Computed values

When Sc2In4O9 in P-3c1 is calculated with DFT-r2SCAN, the ε_s is 14.2.

We ran r²SCAN+rVV10 on In7AlAs8 in F-43m and found that its ε_s is 14.7.

When monoclinic Rb2ThMo3O12 in C2/c is calculated with r²SCANh, the ε_s is 9.2.

When rhombohedral Mg2MnSnO6 in R3 is calculated with r²SCAN, with HSE06's ε∞, the ε_s is 11.6.

When chalcopyrite silver gallium ditelluride is calculated with HSE06+D3, the ε_s is 10.5. In the lab, it shows a static permittivity of 14.5 (along c, 300 K).

We ran DFT-r2SCAN on hexagonal Ba3GaN3 in P63/m and found that its ε_s is 19.1.

When SrSm2Al2O7 in I4/mmm is calculated with DFT-r2SCAN, the ε_s is 19.1. In the lab, SrSm2Al2O7 (alloy, I4/mmm) shows a static permittivity of 21.3 (microwave dielectric measurement).

We ran PBE0 on tetragonal Zr3GeO8 in I-42m and found that its ε_s is 22.7.

We ran r²SCAN+U, with HSE06's ε∞ on orthorhombic Zn2CoV2O8 in Cmce and found that its ε_s is 11.8.

We ran DFT-HSE06 on tetragonal dizinc titanate and found that its ε_s is 21.4. As measured, Zn2TiO4 (alloy, Fd-3m) has a static permittivity of 20 (dielectric resonator).

When RbHg2Br5 in P21/m is calculated with r²SCAN+rVV10, the ε_s is 12.6.

When Mg2Sn2AsP3 in C2 is calculated with DFT-r2SCAN, the ε_s is 11.0.

When Zn3(AsO4)2 in P21/c is calculated with DFT-HSE06, the ε_s is 12.2.

When wurtsalt ZnZrN2 in P3m1 is calculated with DFT-r2SCAN, the ε_s is 36.8.

When orthorhombic Na3Sr2SbO6 in Fddd is calculated with PBE0, the ε_s is 10.7.

We ran B3LYP on tetragonal Ba2ZnN2 in I4/mmm and found that its ε_s is 32.1.